First-principles data

## TlCuBrI [P3m1]
PET-OMat-S (machine-learned potential) results
heat of formation: -0.54 eV atom⁻¹

## tetragonal CsH2Rb [P4/mmm, #123]
HSE06@PBE results
calculated lowest direct bandgap: 3.856 eV

## hexagonal BrGeP [P63mc, #186], at 2 GPa
HSEsol results
calculated lowest direct bandgap: 1.455 eV

## monoclinic BaGd2Se3 [C2/m, #12], +1.6% biaxial strain in the (100) plane
PBEsol results
net magnetization: 0.00 μB per atom

## orthorhombic AgH5Mg2 [Cmcm, #63]
HSE06 results
cell volume per atom: 10.9 Å³/atom

## orthorhombic Se8TaV2W [Imm2, #44], no spin
r2SCAN+D3(BJ) results
unit-cell parameter a: 3.350 Å
cell length b: 25.15 Å
length of lattice vector c: 5.804 Å
density: 7.461 g/cm³
average nearest-neighbour interatomic distance: 2.510 Å

## K2Ag2TiSe4 [C222]
r2SCAN results
energy at which optical absorption first reaches 10 per micrometre: 2.340 eV
reflectivity R(λ = 589 nm): 24.87 %
index of refraction at 589 nm: 2.978
optical extinction coefficient at a wavelength of 589 nm: 0.174
index of refraction at 193 nm: 2.008
optical extinction coefficient at a wavelength of 193 nm: 1.073

## orthorhombic BiLa3Sb3Y [Amm2, #38]
GAM results
heat of formation: -0.72 eV atom⁻¹

## monoclinic As4SSc6Te [C2/m, #12], +2% uniaxial strain along [001]
r2SCAN results
cell volume per atom: 21.0 Å³/atom

## FePd [Pm-3m]
vdW-DF-cx results
remark: not the ground state
net magnetization: 1.68 μB per atom
observed: Fe0.5Pd0.5 (alloy, Fm-3m): saturation moment per atom = 1.604 μB

## C34H24Te2 [C2/c]
HSE06+D3(BJ) results
remark: without LO-TO splitting
highest phonon wavenumber at q = 0 (without LO–TO splitting): 3229 cm⁻¹

## Pb7Bi2 [P-31m]
HSE06 results
calculated electronic band gap: 0.00 eV

## orthorhombic I4InNa2Tl [Imma, #74]
LDA results
me*: 0.45 m0

## rhombohedral O2RbY [R-3m, #166], +1.12% shear strain between [11-20] and [1-100]
LDA results
remark: doubtful
me*: 0.55 m0

## tetragonal P2ScTi3 [I4mm, #107]
PET-OMat-S (machine-learned potential) results
bulk elastic modulus: 128 GPa

## monoclinic MoS8Ti2Zr [P2/m, #10], on the lattice of Ti2ZrMoSe8
r2SCAN+rVV10 results
calculated electronic band gap: 0.00 eV

## trigonal Hg2SSe2Zn [P3m1, #156], at 1.5 GPa
HSE06 results
calculated electronic band gap: 0.00 eV

## orthorhombic C2HCl5 [Pnma, #62], +2.4% uniaxial strain along [001]
HSE06+D3(BJ) results
calculated lowest direct bandgap: 6.093 eV
directional harmonic mean hole mass ⟨1/mh*⟩⁻¹: 3.725 m0

## cubic CdCuMn2 [F-43m, #216], on the lattice of Mn2CuIn
PBEsol results
average nearest-neighbour interatomic distance: 2.643 Å
average of the 8 shortest interatomic distances from the Cd site: 2.643 Å

## tetragonal AlCd4Hf5 [P4/mmm, #123]
r2SCAN results
unit-cell parameter a: 3.031 Å
length of lattice vector c: 22.10 Å
density: 11.20 g/cm³
average nearest-neighbour interatomic distance: 2.998 Å
shortest Al–neighbor distance in the first coordination shell: 2.922 Å
longest Al–X distance (X = first-shell neighbor): 3.031 Å

## rhombohedral BiInS2 [R-3m, #166]
LDA results
density of states within about 0.2 eV of the Fermi energy: 0.144 states/eV per atom

## orthorhombic CFN [Pmmn, #59]
GW (G0W0@r2SCAN) results
calculated lowest direct bandgap: 10.45 eV

## tetragonal GaLiPdPt [P4mm, #99]
PET-OMAD-S (machine-learned potential) results
heat of formation: -0.62 eV atom⁻¹

## rhombohedral B2GeHgO6 [R-3, #148], -0.75% biaxial strain in the (11-20) plane
HSE06 results
calculated electronic band gap: 3.95 eV